tetragonal Sc$_2$Ni$_4$Pd$_2$B (P4/mmm, No. 123) by r2SCAN meta-GGA → reflectance (450 nm) 49 %, reflectance (550 nm) 61 %, reflectance (633 nm) 59 %, reflectance (650 nm) 59 %
cubic Rb$_2$UNbO$_6$ (Fm-3m, No. 225) by r²SCAN+U → energy above hull 27 meV/atom, density 6.76 g/cm³
tetragonal MgZr$_2$Rh$_5$B$_2$ (P4/mbm, No. 127) by r2SCAN meta-GGA → formation energy -0.8 eV/atom
monoclinic KGaCr$_2$O$_8$ (C2/m, No. 12) by r2SCAN meta-GGA → quadrupole coupling size (Ga) 3.72 MHz, highest NQR line (Ga) 1.89 MHz, field gradient Vzz (Cr) 1.04 ×10²¹ V/m², field gradient's asymmetry (Cr) 0.29, quadrupole coupling size (Cr) 3.78 MHz, highest NQR line (Cr) 1.91 MHz
monoclinic CrMoO$_4$ (C2/c, No. 15) by r²SCAN+U → energy above hull 211 meV/atom, density 4.88 g/cm³
monoclinic CuHgI$_2$ (P2/m, No. 10) by r²SCAN+rVV10 → energy above hull 58 meV/atom, cohesive energy 2.14 eV/atom, density 6.62 g/cm³, formation energy with spin-orbit coupling -0.179 eV/atom
KFeUS3 (Cmcm) by r2SCAN meta-GGA → mean Bader basin volume (K) 21.3 Å³, mean Bader basin volume (Fe) 12.9 Å³, mean Bader basin volume (U) 19.6 Å³, mean Bader basin volume (S) 30.3 Å³
cubic Cs$_2$CdFe(CN)$_6$ (Fm-3m, No. 225) by r2SCAN meta-GGA → mean Bader basin volume (Cs) 42.1 Å³, mean Bader basin volume (Cd) 14.3 Å³, mean Bader basin volume (Fe) 7.8 Å³, mean Bader basin volume (C) 10.5 Å³, mean Bader basin volume (N) 22.2 Å³
monoclinic K$_6$Ti$_2$OS$_6$ (P2$_1$/c, No. 14) by r²SCAN+rVV10 shifted to the HSE06 gap → refractive index at long wavelengths 1.93, electronic permittivity 3.73, refractive index at 589 nm 2.02, birefringence at long wavelengths 0.067, birefringence at 589 nm 0.085, Abbe number 13
monoclinic cesium hexafluoroscandate (Cs$_3$ScF$_6$) (P2$_1$/c, No. 14) by r2SCAN meta-GGA → electron density of states mass 0.49 m_e, effective density of conduction states at 300 K 8.5e+18 per cm³, distance to the next conduction band 0.39 eV, hole mass 21 m_e, hole density of states mass 18 m_e, effective density of valence states at 300 K 1.9e+21 per cm³
LiNbAs2O7 (P1) by r2SCAN meta-GGA → electrons per atom (filled shells, O 2p) 4.9, band centre from the valence band top (filled shells, O 2p) -2.78 eV
orthorhombic La$_3$Rh$_2$Al$_9$ (Immm, No. 71) by r2SCAN meta-GGA → formation energy -0.7 eV/atom
triclinic Ca$_2$AgCuF$_8$ (P-1, No. 2) by r2SCAN meta-GGA → elastic constant (C45) -5.8 GPa, elastic constant (C46) 0.2 GPa, elastic constant (C56) -4.7 GPa
orthorhombic BaSr$_3$Ir (Cmcm, No. 63) by r²SCAN+rVV10 → interband ε2 (3 eV) 4.5, interband ε2 (5 eV) 2.4
TmMn6Ge6 (P6/mmm) by r2SCAN meta-GGA → volume 14 Å³/atom [experiment: volume 14.71 Å³/atom (diffraction)]
Ba2NdIrO6 (Fm-3m) by r2SCAN meta-GGA → reflectance (450 nm) 28 %, reflectance (550 nm) 18 %, reflectance (633 nm) 15 %, reflectance (650 nm) 15 %